GeBi2Se2Te2 (R-3m) by PET-OMat-S (machine-learned potential) → volume 28.8 Å³/atom
Cu2AlN2I (I-4m2) by PET-OMAD-S (machine-learned potential) → volume 13.0 Å³/atom
BC8 germanium by GFN1-xTB (tight binding) → volume 22.6 Å³/atom [lab value: Ge (Fd-3m): volume = 22.63 Å³/atom (diffraction)]
B<sub>6</sub>P (boron subphosphide) (R-3m) by PBEsol → volume 8.7 Å³/atom
iron nickel boride (Fe<sub>3</sub>NiB<sub>4</sub>) (Imm2) by MACE-MPA-0 (machine-learned potential) → volume 7.8 Å³/atom
MoSSe (P-3m1) by PBE+D3(BJ) → volume 18.5 Å³/atom
cubic Laves phase Ni<sub>2</sub>Y by PBEsol → volume 14.7 Å³/atom [lab value: volume = 15.26 Å³/atom (diffraction)]
scheelite-type zirconium(IV) silicate by r2SCAN → volume 9.9 Å³/atom [lab value: volume = 10.09 Å³/atom (diffraction)]
TaVO5 (Pmn21) by PET-MAD-S 1.6 (machine-learned potential) → volume 13.0 Å³/atom [lab value: TaVO5 (Pnma): volume = 16.19 Å³/atom (diffraction)]
ordered Sc<sub>0.5</sub>In<sub>0.5</sub>N (Pmmn) by PBE → volume 12.3 Å³/atom
ordered Sn<sub>0.5</sub>Ge<sub>0.5</sub>O<sub>2</sub> (P2<sub>1</sub>/c) by PBE → volume 10.2 Å³/atom
HgTe (I-4m2) by PET-OMat-S (machine-learned potential) → volume 28.7 Å³/atom [lab value: HgTe (F-43m): volume = 34.01 Å³/atom (diffraction)]